Computed values

Within WC, the (001) Zr2N surface in P4_2/mnm (8.2-Å-thick slab) (remark: doubtful: it includes the strain energy of another functional's geometry) is found to have a surface energy of 2.42 J/m². Within PBE, the (11-20) surface of Cd2PI in R3m (4.3 Å film) is found to have an electron affinity of 3.39 eV. Within PBEsol, a Ga-for-Ge substitution (GaGe) (site 1 of 3) in GeSi2 in Cm (doped with 6.25% gallium) is found to have a lattice constant a of 6.744 Å, a lattice constant b of 11.67 Å, a lattice constant c of 6.740 Å, a mean distance from the doped site to its 4 nearest neighbours of 2.387 Å and a change in volume per atom of -0.010 %. Al3Ga3AsP5 in Cm was studied in PBEsol, where its mean distance from As to its 4 nearest neighbours equals 2.426 Å and its mean distance from P to its 4 nearest neighbours equals 2.368 Å. Ga substituting for B in Mo3B2 in P4/mbm (1 in 12) was studied in r2SCAN+SOC (remark: doubtful: it includes the strain energy of another functional's geometry), where its substitution energy equals 2.07 eV. Within HSE06@PBE, the (0001) surface of alpha-Ga2O3 in R-3c (9.0 Å film) is found to have an ionization potential of 8.27 eV. the (001) rock-salt indium nitride surface in Fm-3m (18.6-Å-thick slab) was studied in PET-OMAD-S (machine-learned potential), where its surface energy equals 0.83 J/m². The (10-10) face of calcium nitride hydride (Ca2NH) in P-3m1 (15.0-Å-thick slab) was studied in PBEsol, where its ionization potential equals 1.99 eV. Within HSE06@PBE, the (001) LiAgF4 surface in P2_1/c (8.1-Å-thick slab) is found to have a calculated smallest direct gap of 3.261 eV. Within PBE+D3(BJ), a sheet of ReWS4 in Pm (1 layer) is found to have a density of states within about 0.2 eV of the Fermi level of 0.485 states/eV per atom. Within SevenNet-0 (machine-learned potential), the (001) rock-salt lithium hydride surface (16.1-Å-thick slab) is found to have a surface energy of 0.11 J/m². Within PBEsol, the (010) Ni2GaAs surface in Pmc2_1 (5.7-Å-thick slab) is found to have a surface energy of 1.57 J/m². Within HSEsol, MgSiN2 in R-3m is found to have a calculated smallest direct gap of 6.607 eV. When MgSiN2 (Pna21) is measured, the smallest direct gap is 6.35 eV (film, optical transmittance). Within PBE, a neutral Ni vacancy (VNi) in TiNiSi2 in P4/mmm (periodic cell with 32 atoms) is found to have a density of states within about 0.4 eV of the Fermi level of 0.474 states/eV per atom. Neutral Mo on the Se site (MoSe) (site 2 of 3) in ordered W0.25Mo0.75Se0.75Te1.25 in P3m1 (periodic cell with 36 atoms) was studied in r2SCAN+rVV10, where its net spin moment of the cell equals 1.977 μB and its largest spin moment on one atom equals 1.595 μB. Within PBEsol, a neutral K vacancy in KBi2 in Fd-3m (24-atom cell) (remark: doubtful: the k-mesh, or the interpolation on it, may be too coarse) is found to have a density of states within about 0.4 eV of the Fermi level of 0.277 states/eV per atom.